monoclinic AgH4O4Sb (P2/m) | MACE-MPA-0+D3(BJ) (machine-learned potential) (remark: without LO-TO splitting) | highest-frequency Γ mode without LO–TO splitting: 3668 cm-1
fluorite-type NiSi2 | PET-OMat-S (machine-learned potential) (remark: without LO-TO splitting) | highest-frequency Γ mode without LO–TO splitting: 300 cm-1
elpasolite Cl6Cs2LaLi, at p = 4 GPa | PBE (remark: without LO-TO splitting) | highest-frequency Γ mode without LO–TO splitting: 310 cm-1
GeBi2SeTe3 (Imm2) | PET-OMat-S (machine-learned potential) (remark: without LO-TO splitting) | highest-frequency Γ mode without LO–TO splitting: 222 cm-1
LiTiCo6C2 (P4/mmm) | MACE-MPA-0 (machine-learned potential) (remark: without LO-TO splitting) | highest-frequency Γ mode without LO–TO splitting: 638 cm-1
Cu2O (Pn-3m) | r2SCAN (remark: without LO-TO splitting) | highest-frequency Γ mode without LO–TO splitting: 654 cm-1 [experimental value: highest zone-centre phonon 79 meV, or 637 cm⁻¹ (Γ4- (Γ15-) mode)]
wurtzite BeO (P63mc) | revPBE+D3(BJ) (remark: doubtful; without LO-TO splitting) | highest-frequency Γ mode without LO–TO splitting: 1083 cm-1 [experimental value: highest zone-centre phonon 1097 cm⁻¹ (bromellite, Raman)]
HfSnS2Se2 (P3m1) | MACE-MPA-0+D3(BJ) (machine-learned potential) (remark: without LO-TO splitting) | highest-frequency Γ mode without LO–TO splitting: 317 cm-1
delta-WN (P-6m2), at 16 GPa | PBEsol (remark: without LO-TO splitting) | highest-frequency Γ mode without LO–TO splitting: 534 cm-1
L10 FeNi, -3% (001) biaxial strain | PBEsol (remark: without LO-TO splitting) | highest-frequency Γ mode without LO–TO splitting: 303 cm-1
trigonal ordered Ge0.125Si0.875C (P3m1) | PET-OMAD-S (machine-learned potential) (remark: without LO-TO splitting) | highest-frequency Γ mode without LO–TO splitting: 889 cm-1
monoclinic PdPtS2Se2 (P21) | rev-vdW-DF2 (remark: without LO-TO splitting) | highest-frequency Γ mode without LO–TO splitting: 361 cm-1
tetragonal H2Hf (I4/mmm), in the TiH2 lattice | PBE (remark: without LO-TO splitting) | highest-frequency Γ mode without LO–TO splitting: 1594 cm-1
CuAu-ordered Ga2AsSb (P-4m2) | r2SCAN (remark: without LO-TO splitting) | highest-frequency Γ mode without LO–TO splitting: 245 cm-1
monoclinic Bi4O3S3 (C2) | MACE-MPA-0+D3(BJ) (machine-learned potential) (remark: without LO-TO splitting) | highest-frequency Γ mode without LO–TO splitting: 391 cm-1
cubic Au3La (Fm-3m), in the Mg3La lattice | PBE (remark: without LO-TO splitting) | highest-frequency Γ mode without LO–TO splitting: 77 cm-1
B2 ScRu (Pm-3m), +2% biaxial strain in the (111) plane | PBEsol (remark: without LO-TO splitting) | highest-frequency Γ mode without LO–TO splitting: 226 cm-1
Al2PAs (P-4m2) | MACE-MPA-0 (machine-learned potential) (remark: without LO-TO splitting) | highest-frequency Γ mode without LO–TO splitting: 386 cm-1
NiAs-type BeS | PBEsol (remark: without LO-TO splitting) | highest-frequency Γ mode without LO–TO splitting: 597 cm-1
orthorhombic Fe3HgNi4 (Pmmm) | PET-OMat-S (machine-learned potential) (remark: without LO-TO splitting) | highest-frequency Γ mode without LO–TO splitting: 267 cm-1
trigonal B2InN2P (P3m1) | PBEsol (remark: without LO-TO splitting) | highest-frequency Γ mode without LO–TO splitting: 962 cm-1
Cu2GaAlO4 (P-3m1), +3.6% biaxial strain in the (10-10) plane, other dimensions held | MACE-MPA-0 (machine-learned potential) (remark: without LO-TO splitting) | highest-frequency Γ mode without LO–TO splitting: 637 cm-1
trigonal Mn2Sb2Sc (P-3m1) | PET-OMat-S (machine-learned potential) (remark: without LO-TO splitting) | highest-frequency Γ mode without LO–TO splitting: 208 cm-1
Ti2PdZn (P4/mmm), +1% biaxial strain in the (001) plane | MACE-MPA-0 (machine-learned potential) (remark: without LO-TO splitting) | highest-frequency Γ mode without LO–TO splitting: 207 cm-1
hexagonal MoS2Se2Ta (P-6m2), under biaxial strain of +2.4% in the (0001) plane, other dimensions fixed | PBE+D3(BJ) (remark: without LO-TO splitting) | highest-frequency Γ mode without LO–TO splitting: 383 cm-1
4H-Ge, +0.75% (10-10) biaxial strain | GFN1-xTB (tight binding) (remark: without LO-TO splitting) | highest-frequency Γ mode without LO–TO splitting: 226 cm-1 [experimental value: unstrained Ge (diamond, Fd-3m): highest zone-centre phonon 300.7 cm⁻¹ (single crystal, 298 K, Raman scattering)]
cubic Li3Ti (Pm-3m) | WC (remark: without LO-TO splitting) | highest-frequency Γ mode without LO–TO splitting: 402 cm-1
tetragonal ordered Ga0.5In0.5N (P-4m2), at p = 1.5 GPa | MACE-MPA-0 (machine-learned potential) (remark: without LO-TO splitting) | highest-frequency Γ mode without LO–TO splitting: 616 cm-1
trigonal Hf2NbO6 (P-3m1) | MACE-MPA-0 (machine-learned potential) (remark: without LO-TO splitting) | highest-frequency Γ mode without LO–TO splitting: 595 cm-1
trigonal ordered GaAs0.875P0.125 (P3m1), -2.4% (0001) biaxial strain | PET-MAD-S 1.6+D3(BJ) (machine-learned potential) (remark: without LO-TO splitting) | highest-frequency Γ mode without LO–TO splitting: 372 cm-1
tetragonal O2Zr (P42/nmc), -2.4% (001) biaxial strain | CHGNet 0.3.0 (machine-learned potential) (remark: without LO-TO splitting) | highest-frequency Γ mode without LO–TO splitting: 610 cm-1 [experimental value: unstrained O2Zr (tetragonal, P42/nmc): highest zone-centre phonon 648 cm⁻¹ (powder, Raman spectroscopy)]
wurtzite InP, at p = 0.5 GPa | PBE (remark: without LO-TO splitting) | highest-frequency Γ mode without LO–TO splitting: 317 cm-1 [experimental value: InP (zinc blende (B3), F-43m) at ambient pressure: highest zone-centre phonon 306.9 cm⁻¹ (confocal micro-Raman)]